KSbO3 (R-3): theory against experiment

### Lattice constant a
| source | value | notes |
|---|---|---|
| DFT (PBEsol) | 5.419 Å | calculated |
| DFT (r2SCAN) | 5.397 Å | calculated |
| DFT (PBE) | 5.48 Å | calculated |
| measured | 5.361 Å | diffraction |

### Volume
| source | value | notes |
|---|---|---|
| PBE0 | 15.43 Å³/atom | calculated |
| r2SCAN+rVV10 | 15.17 Å³/atom | calculated |
| DFT-LDA | 15.08 Å³/atom | calculated |
| PET-MAD-S 1.6 (machine-learned potential) | 15.45 Å³/atom | calculated |
| SevenNet-0+D3(BJ) (machine-learned potential) | 15.56 Å³/atom | calculated |
| vdW-DF3-opt2 | 15.52 Å³/atom | calculated |
| DFT (PBE) | 16.12 Å³/atom | calculated |
| MACE-MPA-0 (machine-learned potential) | 15.99 Å³/atom | calculated |
| DFT (PBEsol) | 15.46 Å³/atom | calculated |
| CHGNet 0.3.0 (machine-learned potential) | 16.08 Å³/atom | calculated |
| RPBE | 16.87 Å³/atom | calculated |
| DFT (r2SCAN) | 15.39 Å³/atom | calculated |
| r2SCANh | 15.25 Å³/atom | calculated |
| hybrid DFT (HSE06) | 15.43 Å³/atom | calculated |
| measured | 15.11 Å³/atom | diffraction |

### Lattice constant c
| source | value | notes |
|---|---|---|
| DFT (PBEsol) | 18.25 Å | calculated |
| DFT (PBE) | 18.59 Å | calculated |
| DFT (r2SCAN) | 18.31 Å | calculated |
| measured | 18.25 Å | E2_2 (ilmenite type) |